{"compound": "Au2Cd3", "space_group": "R-3m, No. 166", "system": "(11-20) slab", "method": "r2SCAN", "work function φ [eV]": 4.48}
{"compound": "BaDy2MnO5", "space_group": "Pnma, No. 62", "method": "r2SCAN+U", "bulk modulus K [GPa]": 135}
{"compound": "NaGaCl4", "space_group": "P212121", "system": "(110) surface", "method": "r2SCAN+rVV10", "remark": "perhaps lowered by a distortion", "γ_surf [J/m^2]": 0.21}
{"compound": "InZr4Se8", "space_group": "R-3m, No. 166", "method": "r2SCAN", "heat of formation [eV per atom]": -1.45}
{"compound": "Sr5V3O13", "space_group": "P6_3/m, No. 176", "method": "r2SCAN", "crystallographic density D_x [g cm⁻³]": 4.07, "decomposition energy ΔE_d (compound minus competing phases) [meV per atom]": 20, "E_coh [eV per atom]": 5.89}
{"compound": "Ti6Ge5", "space_group": "Ibam", "method": "LDA", "bulk modulus K [GPa]": 151}
{"compound": "Ti3SnO8", "space_group": "Immm, No. 71", "system": "Pb_Ti defect", "method": "r2SCAN, against HSE06's band edges", "acceptor ionisation energy (E_A − E_V) [eV]": 2.76, "deepest defect level measured from the nearest band edge [eV]": 0.62}
{"compound": "Ag2BeSiS4", "space_group": "I-4, No. 82", "system": "Al_i defect", "method": "the study of a defect (r2SCAN, against HSE06's band edges)", "defect formation energy (DFE) with E_F at the center of the band gap, under defect-favoring growth conditions [eV]": 5.35, "midgap interstitial formation energy E_form relative to the elemental phase [eV]": 2.85}
{"compound": "Tb2NiRh2", "space_group": "Cmce, No. 64", "method": "r2SCAN", "heat of formation [eV per atom]": -0.71}
{"compound": "Hf2Ni3Al5", "space_group": "Cmc21", "system": "(011) surface, no spin", "method": "r2SCAN", "γ_surf [J/m^2]": 2.04}
{"compound": "MgNbFe4", "space_group": "F-43m", "method": "PBEsol", "heat of formation [eV per atom]": -0.09}
{"compound": "Nb3Se2", "space_group": "I4/mmm", "system": "scheme: MBD-FI, parts: layers", "method": "HSE06 without dispersion (on r2SCAN+D4's structures)", "HSE06 exfoliation energy without dispersion correction [meV/Å²]": 1.6}
{"compound": "Mg3Ga2Se6", "space_group": "R3", "method": "derived from HSE06, and from the study of self-trapping (r2SCAN, with the carrier's self-interaction removed), with any spin-orbit correction", "calculated bandgap with any SOC correction, minus the depth of the hole polaron level [eV]": 1.51}
{"compound": "chalcopyrite-type ZnGeP2", "method": "HSE06", "calculated minimum direct band gap [eV]": 2.06, "calculated band gap with SOC [eV]": 1.92, "crystallographic density D_x [g cm⁻³]": 4.13, "decomposition energy ΔE_d (compound minus competing phases) [meV per atom]": -36, "measured": "smallest direct gap = 2.37 eV (chalcopyrite, 300 K, A transition, pseudodirect material), band gap = 2.0 eV (single crystal, absorption edge and electroreflectance), density = 4.17 g/cm³ (chalcopyrite)"}
{"compound": "Cs2HgTe", "space_group": "Fm-3m, No. 225", "method": "r2SCAN", "crystallographic density D_x [g cm⁻³]": 5.42, "decomposition energy ΔE_d (compound minus competing phases) [meV per atom]": 8, "E_coh [eV per atom]": 1.95}
{"compound": "Ga8BiAs7", "space_group": "F-43m", "method": "r2SCAN", "cell volume per atom [A^3/atom]": 23.8}
{"compound": "IrGe32Si31", "space_group": "P-43m, No. 215", "method": "r2SCAN", "calculated VBM–CBM gap [eV]": 0.00}
{"compound": "Zr10Sn3Sb3", "space_group": "P-62m, No. 189", "method": "r2SCAN+rVV10", "cell volume per atom [A^3/atom]": 22.4}
{"compound": "zircon-type YVO4", "method": "QSGW with the vertex", "quasiparticle band gap from QSGW including vertex corrections [eV]": 5.65, "smallest direct gap in vertex-corrected quasiparticle self-consistent GW [eV]": 5.65, "measured": "band gap = 3.7 eV (phosphor host, Eu activated), band gap = 3.5 eV"}
{"compound": "CdPdTeO6", "space_group": "P-31c, No. 163", "method": "r2SCAN+rVV10", "shear modulus [GPa]": 57, "elastic modulus (E) [GPa]": 151}
{"compound": "Ag3SbSe3", "space_group": "R3c, No. 161", "method": "HSE06", "calculated VBM–CBM gap [eV]": 1.11}
{"compound": "Cu2BeSiTe4", "space_group": "I-4, No. 82", "method": "DD-r2SCANH with spin-orbit coupling", "calculated VBM–CBM gap [eV]": 1.14}
{"compound": "Pb3ZrTi2O9", "space_group": "Pmm2", "method": "HSE06", "calculated VBM–CBM gap [eV]": 3.39}
{"compound": "Zr5CN4", "space_group": "R-3m, No. 166", "system": "V_N (q = 0) defect", "method": "r2SCAN", "vacancy-induced Δμ_tot [Bohr magnetons]": 0.00}
{"compound": "BaVO3", "space_group": "P1, No. 1", "method": "r2SCAN+U", "bulk modulus K [GPa]": 121}
{"compound": "W24Mo7Si", "space_group": "Fm-3m, No. 225", "system": "isolated Si solute atom", "method": "r2SCAN", "remark": "with the Si on W", "solution energy E_sol of the solute [eV]": 0.05, "E_sol(dopant) at the solubility limit [eV]": 1.32, "volume change per dopant atom [Å3]": -3.4, "solute-vacancy binding energy [eV]": 0.24}
{"compound": "Chevrel-phase PbMo6S8", "system": "(10-11) slab", "method": "r2SCAN", "remark": "on (10−11), C next to Mo, H to S", "adsorption energy ΔE_ads of CH4 dissociated into neighboring fragments, calculated with r2SCAN [eV]": 1.18}
{"compound": "Ba6Zn2Ga", "space_group": "I4/mmm, No. 139", "method": "r2SCAN+rVV10", "calculated VBM–CBM gap [eV]": 0.00}
{"compound": "Ta24W7Sb", "space_group": "Fmmm", "method": "r2SCAN", "magnetic moment [μB per atom]": 0.00}
{"compound": "WSe2", "space_group": "P6_3/mmc, No. 194", "system": "Zn_i defect", "method": "the study of a defect (r2SCAN+rVV10, against HSE06's band edges)", "defect formation energy (DFE) with E_F at the center of the band gap, under defect-favoring growth conditions [eV]": 2.84, "midgap interstitial formation energy E_form relative to the elemental phase [eV]": 2.10}
{"compound": "Sr4Bi3", "space_group": "I-43d, No. 220", "method": "r2SCAN+rVV10", "lowest formation energy of an A_B + B_A antisite defect pair [eV]": 1.75}
{"compound": "DySbTe3", "space_group": "P2/m", "method": "rev-vdW-DF2", "heat of formation [eV per atom]": -0.73}